[PBEsol+D3(BJ)] BiSbTe3 (space group Cm, no. 8) (remark: doubtful): DOS near EF (about ±0.2 eV) = 0.055 states/eV per atom
[r2SCAN meta-GGA] NiMn (space group P4/mmm, no. 123): max. atomic spin moment ms = 3.313 Bohr magnetons
[HSE06@PBE] cubic SnO2 (space group Pa-3, no. 205): calculated band gap Eg = 2.10 eV; vs experiment: SnO2 (rutile, P42/mnm): band gap = 3.7 eV (0 K)
[DFT (PBE)] La2TaNbN4 (space group P-6m2, no. 187), on the lattice of Sc2TaNbN4: average distance from each atom to its closest neighbor = 2.166 Å, mean distance between the lanthanum site and the 6 closest atoms = 2.338 Å
[DFT (PBE)] CrWN2 (space group P-6m2): DOS near EF (about ±0.2 eV) = 0.743 states/eV per atom, mean Fermi speed = 2.475 10⁵ m/s, spin polarization near EF = 55.91 %, max. atomic spin moment ms = 1.359 Bohr magnetons
[HSE06@PBE] Sr2ZrSnO6 (space group P4/mmm, no. 123): calculated direct band gap = 4.770 eV
[PET-OMAD-S (machine-learned potential)] CaGaGeH (space group P3m1, no. 156): volume per atom = 16.9 A^3/atom; vs experiment: volume = 17.90 Å³/atom (diffraction)
[MACE-MPA-0 (machine-learned potential)] Li2TaNbO6 (space group R3), R3 order with 50% unlike pairs: volume per atom = 12.4 A^3/atom
[SevenNet-0 (machine-learned potential)] InAlO3 (space group R3c, no. 161), +2% uniaxial strain along [1-100], other dimensions held: E_strain = 4.125 meV per atom, uniaxial tensile stress (negative in compression) = 6.125 GPa
[DFT (PBE)] CdS (space group P63mc, no. 186), +1% biaxial strain in the (10-10) plane, other dimensions held: electron effective mass = 0.12 m_e; vs experiment: unstrained CdS (phase not stated): electron mass = 0.2 m_e (isotropic)
[r2SCAN meta-GGA] TaNbP2 (space group Imm2), +0.8% biaxial strain in the (001) plane: calculated band gap Eg = 0.00 eV
[DFT (PBE)] PdNi3GeSi (space group Pmma, no. 51): lattice parameter a = 5.008 Å, unit-cell parameter b = 3.697 Å, lattice parameter c = 8.174 Å, D_calc = 8.409 g/cc, average distance from each atom to its closest neighbor = 2.392 Å, minimum first-shell coordination distance d_min of Pd = 2.433 Å
[GFN1-xTB (tight binding)] NaMo6Se8 (space group R-3, no. 148): DOS near EF (about ±0.4 eV) = 0.911 states/eV per atom
[r²SCAN+rVV10] CdI2-type CoBr2: magnetic moment per atom = 1.00 μ_B/atom
[DFT (PBE)] wurtzite LiBr: volume per atom = 25.6 A^3/atom; vs experiment: LiBr (Fm-3m): volume = 20.81 Å³/atom (diffraction)
[DFT (PBE)] Ba2SrTi3O9 (space group Pm, no. 6), -1.6% biaxial strain in the (001) plane: calculated direct band gap = 2.694 eV
[rev-vdW-DF2] BN, sheet, +2% biaxial strain in its plane: lowest zone-centre optic mode frequency (negative when imaginary) = 808.4 cm-1
[r²SCAN+rVV10] YGaP2 (space group P3m1, no. 156): electron effective mass = 0.12 m_e
[DFT (PBEsol)] SnSi2Ge3 (space group P3m1), +3% biaxial strain in the (0001) plane: relative change in the (0001) interplanar spacing = -1.184 %
[MACE-MPA-0+D3(BJ) (machine-learned potential)] SnSi5C6 (space group P3m1, no. 156): B0 = 207 GPa
[PBE+D3(BJ)] AgInBi (space group Imm2, no. 44), +2% uniaxial strain along [010], other dimensions held (remark: doubtful): E_strain = 1.929 meV per atom
[SevenNet-l3i5 (machine-learned potential)] SnGe2S3 (space group P3m1, no. 156) (remark: doubtful: it relaxed to a cell whose proportions differ from the given one's by over 8%): GH = 10.57 GPa, Hill-averaged Young's modulus = 27.78 GPa, C11 = 67.04 GPa, C12 = 31.11 GPa, C13 = 25.89 GPa, C33 = 18.19 GPa
[DFT (PBE)] Ba2TiPbO6 (space group Amm2, no. 38): volume per atom = 15.1 A^3/atom
[GLLB-SC] ScYAl2O6 (space group P-3m1), -1% biaxial strain in the (0001) plane: electron effective mass = 0.47 m_e
[r2SCAN meta-GGA] ordered Ge0.5Si2.5N4 (space group Pm, no. 6): calculated direct band gap = 4.596 eV
[PET-OMAD-S (machine-learned potential)] MgLi (space group Pm-3m, no. 221), on the lattice of MgAg: B0 = 38 GPa
[r2SCAN meta-GGA] Mg2SnSiN4 (space group C2), at 4 GPa: lattice parameter a = 9.986 Å, unit-cell parameter b = 4.667 Å, lattice parameter c = 9.201 Å, D_calc = 4.400 g/cc, average distance from each atom to its closest neighbor = 1.879 Å, minimum first-shell coordination distance d_min of Mg = 2.038 Å
[DFT (PBE)] CaF2-type NiSi2, at 8 GPa: volume per atom = 12.9 A^3/atom; vs experiment: NiSi2 (Fm-3m) at ambient pressure: volume = 13.17 Å³/atom (diffraction)
[DFT (PBE)] PdCoSe2 (space group R-3m, no. 166), +2.4% biaxial strain in the (0001) plane: DOS near EF (about ±0.2 eV) = 0.939 states/eV per atom, mean Fermi speed = 2.377 10⁵ m/s, E_strain = 7.044 meV per atom, mean in-plane stress σ∥ (positive = tensile) = 2.425 GPa
[DFT (PBE)] Mn3CoNi4 (space group Cmmm), -1.6% biaxial strain in the (001) plane: volume per atom = 11.7 A^3/atom
[MACE-MPA-0 (machine-learned potential)] PbMoO2S (space group P4/mmm): B0 = 105 GPa
[DFT (PBE)] Zn3P2 (space group Ia-3, no. 206), +3% biaxial strain in the (001) plane: calculated band gap Eg = 0.00 eV; vs experiment: unstrained Zn3P2 (P42/nmc): band gap = 1.5 eV (300 K, direct)